## ordered MoS₀.₂₅Se₀.₂₅Te₁.₅ (Pm)
LDA results
theoretical lowest direct band-gap energy E_dir: 0.795 eV

## ordered Cd₀.₅Hg₀.₅Se₀.₅Te₀.₅ (R3m)
PET-OMat-S (machine-learned potential) results
lowest Γ-point phonon frequency excluding acoustic modes (imaginary reported as negative): 27.70 1/cm

## AlB₅P₆ (Cm)
GFN1-xTB (tight binding) results
lowest Γ-point phonon frequency excluding acoustic modes (imaginary reported as negative): 154.2 1/cm

## Al₂H (R3̄m)
vdW-DF-cx results
DOS near EF (about ±0.2 eV): 0.301 states/eV per atom
average band velocity magnitude at EF: 12.18 10⁵ m/s

## InGa3Se3S (P3m1)
LDA results
hole effective mass (harmonic mean over directions): 0.214 m₀

## GaS (R3̄m)
HSE06@PBE results
theoretical lowest direct band-gap energy E_dir: 2.238 eV
measured: GaS (3-layer polytype, R-3m): band gap = 2.55 eV (film, room-temperature photoluminescence)

## Ag2I3 (R-3c)
PBE results
volumetric mass density: 6.014 g/cm³
mean nearest-neighbour (NN) spacing: 2.983 Å
unit-cell edge length a: 7.486 Å
c-axis length: 20.36 Å
average distance from the I site to its 4 nearest neighbors: 3.001 Å

## MoSSe (P-6m2)
PET-OMAD-S+D3(BJ) (machine-learned potential) results
lowest Γ-point phonon frequency excluding acoustic modes (imaginary reported as negative): 37.24 1/cm